Simulation summary

[DFT-PBEsol] tetragonal CaYS2 (P4/mmm), (110) face, film 8.3 angstroms in thickness (remark: doubtful): work function Φ = 2.27 eV
[DFT-PBEsol] monoclinic Au4Ag (C2/m), (110) face, film 3.4 angstroms in thickness (remark: doubtful): work function Φ = 5.11 eV
[DFT-HSE06] MgGa (Cmcm), (110) surface, 11.0 Å film (remark: doubtful): work function Φ = 3.47 eV
[rMS-RPBEl] YPd2Si (Pnma), (100) surface, 10.9 Å film: work function Φ = 4.24 eV
[DFT-r2SCAN] hexagonal Zr6CuTe2 (P-62m), (10-10) face, film 19.7 angstroms in thickness: work function Φ = 3.59 eV
[r2SCAN+D3(BJ)-ATM+SOC] TiTe2 (P63mc), sheet, 4 layers: work function Φ = 4.95 eV; vs measured: TiTe2 (1T-CdI2 type, P-3m1): work function 5.5 eV ((001) face, very-low-energy electron diffraction)
[optB86b-vdW] tetragonal Y3Ru2In (P4/mmm), (101) face, film 9.8 angstroms in thickness: work function Φ = 3.76 eV
[r2SCAN+SOC] trigonal AuAgCuIn (P3m1), (11-20) face, film 7.5 angstroms in thickness: work function Φ = 4.36 eV
[BEEF-vdW] tetragonal IrAu8 (I4/mmm), (110) face, film 12.2 angstroms in thickness: work function Φ = 5.30 eV
[GAM] RuNi2Cu (R3m), (11-20) surface, 3.8 Å film: work function Φ = 4.22 eV
[DFT (LDA)] ZrV2Ru3 (P4/mmm), (110) surface, 4.2 Å film: work function Φ = 4.12 eV
[DFT-r2SCAN] tetragonal HfCu2Si2 (I4/mmm), (100) face, film 3.7 angstroms in thickness: work function Φ = 4.41 eV
[DFT-r2SCAN] tetragonal MoCu (P4/mmm), (101) face, film 8.7 angstroms in thickness: work function Φ = 4.97 eV
[DFT-PBEsol] tetragonal Nb2Si (I4/mcm), (101) face, film 3.9 angstroms in thickness: work function Φ = 4.14 eV
[DFT-PBEsol] orthorhombic Cu2AlTeSe2 (Cmc21), (100) face, film 17.7 angstroms in thickness: work function Φ = 5.41 eV
[HISS] tetragonal Ti2TaBi (P4/mmm), (110) face, film 7.4 angstroms in thickness: work function Φ = 4.34 eV